{"compound": "zinc(II) oxide", "system": "[0001] axis strained uniaxially by +2.25%", "method": "DFT-PBEsol", "cell parameter a [Å]": 3.207, "unit-cell edge length c [Å]": 5.333, "density [g/cm3]": 5.691, "average nearest-neighbor distance [Å]": 1.974, "shortest Zn–X distance (X in the first shell) [Å]": 1.974, "longest center-to-vertex distance in the Zn coordination polyhedron [Å]": 1.982, "lab value": "unstrained ZnO (wurtzite, P63mc): a = 3.24, c = 5.18 Å; unstrained ZnO (zincite, P63mc): density = 5.61 g/cm³"}
{"compound": "HfV2B6", "space_group": "R-3m", "method": "PET-OMAD-S (machine-learned potential)", "arithmetic mean of the Voigt and Reuss shear moduli [GPa]": 222.2, "Young's modulus (Voigt–Reuss–Hill average) [GPa]": 512.3, "highest zone-center phonon frequency of the computed cell [cm^-1]": 947.4, "alloy formation enthalpy from the P6/mmm parent compounds HfB₂ and VB₂ [meV/atom]": 58.74, "Voigt-Reuss-Hill Poisson ratio ν_VRH": 0.152, "aggregate compressional wave velocity VP [km/s]": 8.466}
{"compound": "tetragonal diplatinum silicide", "method": "DFT (LDA)", "DOS within ~0.2 eV of EF [states/eV per atom]": 0.245, "mean Fermi speed [10⁵ m/s]": 10.61}
{"compound": "indium(III) nitride", "system": "+1.2% equibiaxial strain in (0001)", "method": "GFN1-xTB (tight binding)", "atomic volume [Å3/atom]": 18, "lab value": "unstrained InN (P63mc): volume = 15.39 Å³/atom (diffraction)"}